crystal; symmetry; functional; result; experiment
InCuCoHf; No. 216; r2SCAN; "imaginary part of the dielectric constant due to interband transitions at 0.5 eV 48; imaginary part of the dielectric constant due to interband transitions at 0.75 eV 45; imaginary part of the dielectric constant due to interband transitions at 1 eV 41; imaginary part of the dielectric constant due to interband transitions at 1.25 eV 41; imaginary part of the dielectric constant due to interband transitions at 1.5 eV 23; imaginary part of the dielectric constant due to interband transitions at 2 eV 15"; -
TiNa2Cs3P3; No. 64; r2SCAN+rVV10; "Cs 5p orbital occupancy per atom 5.9; centroid of the occupied Cs 5p PDOS (E_VBM = 0) -9.50 eV; Ti 3d orbital occupancy per atom 2.7; centroid of the occupied Ti 3d PDOS (E_VBM = 0) -1.33 eV; P 3p orbital occupancy per atom 4.5; centroid of the occupied P 3p PDOS (E_VBM = 0) -1.12 eV"; -
Au4Cu5Pd; No. 123; r2SCAN; "average Bader volume of Pd 15.8 Å³; average Bader volume of Cu 10.9 Å³; average Bader volume of Au 18.0 Å³"; -
NbTaK2O6; No. 99; HSE06; "computed minimum vertical gap between the valence and conduction bands 3.23 eV; computed band gap including spin-orbit coupling 3.18 eV; computed minimum direct band gap with spin-orbit coupling 3.22 eV"; KTa0.5Nb0.5O3 (alloy): band gap = 3.6 eV
ScNiPt6; P4/mmm; r2SCAN; computed band gap including spin-orbit coupling 0.00 eV; -
In6BrCl5; No. 12; r2SCAN+rVV10; "average Bader volume of In 28.1 Å³; average Bader volume of Br 34.8 Å³; average Bader volume of Cl 30.3 Å³"; -
SnAl5La5; No. 187; r2SCAN; Fermi-level DOS including spin-orbit effects 0.74 per eV per atom; -
Dy3O4Br; No. 63; r2SCAN; average volume per atom 17 Å³ per atom; -
TaO2; I41/a; r2SCAN; r2SCAN Eg w/o SOC 0.43 eV; TaO2 (P42/mnm): band gap = 0.3 eV (film, spectroscopic ellipsometry)
AuNi6Mo; No. 123; r2SCAN; Fermi-level DOS including spin-orbit effects 0.45 per eV per atom; -
Hf3C2As; P63/mmc; r2SCAN; "carbon electric field gradient (Vzz) 0.28 ×10²¹ V/m²; carbon electric field gradient (EFG) asymmetry parameter 0.00; arsenic electric field gradient (Vzz) -2.62 ×10²¹ V/m²; arsenic electric field gradient (EFG) asymmetry parameter 0.00; modulus of the arsenic nuclear quadrupole coupling e²Qq/h 19.7 MHz; highest As NQR frequency 9.85 MHz"; -
rock-salt magnesium selenide; -; r2SCAN; "elastic modulus c11 125 GPa; elastic modulus c12 37.0 GPa; elastic modulus c44 48.4 GPa"; -